{"formula": "PbSi2N4", "sg": "Cc", "xc": "DFT (PBE)", "mean atomic volume [Å3/atom]": 12}
{"formula": "lutetium niobate", "sg": "P-4m2", "xc": "DFT (PBEsol)", "mean atomic volume [Å3/atom]": 11}
{"formula": "ZnCs2SeSO6", "sg": "R-3m", "case": "(0001) plane strained biaxially by +0.5%", "xc": "MACE-MPA-0 (machine-learned potential)", "mean atomic volume [Å3/atom]": 18}
{"formula": "Nb2Ta4N3", "sg": "Cm", "case": "(001) plane strained biaxially by +1%", "xc": "DFT (PBEsol)", "mean atomic volume [Å3/atom]": 13}
{"formula": "titanium diboride", "sg": "P6/mmm", "case": "at 16 GPa", "xc": "DFT (PBE)", "mean atomic volume [Å3/atom]": 8, "expt.": "TiB2 (P6/mmm) at ambient pressure: volume 8.59 Å³/atom (diffraction)"}
{"formula": "Pb2ZrSiO6", "sg": "Amm2", "xc": "DFT (r2SCAN)", "mean atomic volume [Å3/atom]": 13}
{"formula": "delafossite CuAlO2", "sg": "R-3m", "case": "+2.4% biaxial strain in the (0001) plane", "xc": "PET-OMAD-S (machine-learned potential)", "mean atomic volume [Å3/atom]": 10, "expt.": "unstrained CuAlO2 (R-3m): volume 10.04 Å³/atom (diffraction)"}
{"formula": "ordered Ge0.875Si0.125", "sg": "Cmm2", "case": "(001) plane strained biaxially by +1%", "xc": "DFT (PBEsol)", "mean atomic volume [Å3/atom]": 23}
{"formula": "SnNiAg2", "sg": "F-43m", "case": "-1% [001] uniaxial strain", "xc": "DFT (PBE)", "mean atomic volume [Å3/atom]": 17}
{"formula": "Sn3Pb4Se7", "sg": "R-3m", "case": "ordered R-3m structure with 43% unlike-atom pairs", "xc": "DFT-LDA", "mean atomic volume [Å3/atom]": 27}
{"formula": "Ti4CN3", "sg": "Pm-3m", "xc": "DFT (PBEsol)", "mean atomic volume [Å3/atom]": 9}
{"formula": "NiZrSi2", "sg": "Pmc21", "xc": "DFT (PBEsol)", "mean atomic volume [Å3/atom]": 15}
{"formula": "rutile titanium dioxide", "sg": "P42/mnm", "case": "(100) plane strained biaxially by +0.75%", "xc": "DFT-LDA", "mean atomic volume [Å3/atom]": 10, "expt.": "unstrained TiO2 (P42/mnm): volume 10.39 Å³/atom (diffraction)"}
{"formula": "Zr7Ba2O16", "sg": "R-3", "xc": "DFT (PBEsol)", "mean atomic volume [Å3/atom]": 13}
{"formula": "Ti3NbSi2Ge2", "sg": "Pmm2", "case": "(001) plane strained biaxially by +0.8%", "xc": "PET-MAD-S 1.6 (machine-learned potential)", "mean atomic volume [Å3/atom]": 16}
{"formula": "beta-MoGe2", "sg": "I4/mmm", "case": "+1% biaxial strain in the (001) plane", "xc": "DFT (PBEsol)", "mean atomic volume [Å3/atom]": 15, "expt.": "unstrained MoGe2 (Pnma): volume 15.65 Å³/atom (diffraction)"}
{"formula": "PbHfSr2O6", "sg": "P4/mmm", "xc": "MACE-MPA-0+D3(BJ) (machine-learned potential)", "mean atomic volume [Å3/atom]": 15}
{"formula": "yttrium niobate", "sg": "P2/c", "case": "(010) plane strained biaxially by +1.5%", "xc": "PET-OMat-S+D3(BJ) (machine-learned potential)", "mean atomic volume [Å3/atom]": 13, "expt.": "unstrained YNbO4 (C2/c): volume 12.22 Å³/atom (diffraction)"}
{"formula": "Co9NbTaTi", "sg": "P4mm", "xc": "DFT (PBE)", "mean atomic volume [Å3/atom]": 12}
{"formula": "In2Al2AsSb3", "sg": "Imm2", "case": "at 2 GPa", "xc": "PET-OMat-S (machine-learned potential)", "mean atomic volume [Å3/atom]": 25}
{"formula": "GeTeO4", "sg": "Cmmm", "xc": "DFT (PBEsol)", "mean atomic volume [Å3/atom]": 12}
{"formula": "Zn3Mg4O7", "sg": "Cm", "case": "+1.5% [001] uniaxial strain", "xc": "DFT (PBEsol)", "mean atomic volume [Å3/atom]": 10}
{"formula": "PbGe7", "sg": "P3m1", "case": "at 3 GPa", "xc": "GFN1-xTB (tight binding)", "mean atomic volume [Å3/atom]": 25}
{"formula": "Cd3Zn5S8", "sg": "P3m1", "case": "+1% uniaxial strain along [1-100]", "xc": "DFT (PBEsol)", "mean atomic volume [Å3/atom]": 21}